| Crystal | Space group | Case | observed | Theory | Remark | Enthalpy of formation [eV atom⁻¹] |
|---|---|---|---|---|---|---|
| NbN | Fm$\bar{3}$m | - | NbN (ε, hexagonal, P63/mmc): formation enthalpy = -234 kJ/mol | r2SCAN | - | -1.11 |
| Ba$_{2}$HfPbO$_{6}$ | P4/mmm | - | - | r2SCAN | - | -2.84 |
| Mn$_{3}$Fe$_{4}$Ni | C2/m | - | - | PBE | doubtful: it includes the strain energy of another functional's geometry | 0.11 |
| PdNiAuAg | Cm | - | - | PBE | - | 0.06 |
| TiTaNi$_{2}$Si$_{4}$ | P2/m | - | - | vdW-DF-cx | doubtful: it includes the strain energy of another functional's geometry | -0.46 |
| TiO$_{2}$ | P6$_{2}$22 | - | TiO2 (phase not stated): formation enthalpy = -912 kJ/mol (rhombic form) | PBE | - | -3.07 |
| MgCdZn2O4 | P3m1 | P3m1 order with 30% unlike pairs | - | RPBE | doubtful: it includes the strain energy of another functional's geometry | -1.46 |
| In$_{4}$Te$_{3}$ | R$\bar{3}$m | - | In4Te3 (Pnnm): formation enthalpy = -235.5 kJ/mol, or -0.3487 eV/atom (powder, 298.15 K, bomb calorimetry of the reaction with Te to InTe) | LDA | - | -0.25 |
| BN | F-43m | - | formation enthalpy = -266.9 kJ/mol (powder, 298.15 K, fluorine bomb calorimetry) | PBE | - | -1.20 |
| MnP-type PtGe | Pnma | - | formation enthalpy = -90.79 kJ/mol (direct synthesis calorimetry) | PBEsol | doubtful: it includes the strain energy of another functional's geometry | -0.50 |
| Cs$_{2}$LiSbBr$_{6}$ | P4/mmm | - | - | PET-OMat-S (machine-learned potential) | - | -1.40 |
| Mg$_{2}$FeAs$_{2}$O$_{8}$ | P2$_{1}$/c | - | - | PBE+U | - | -2.21 |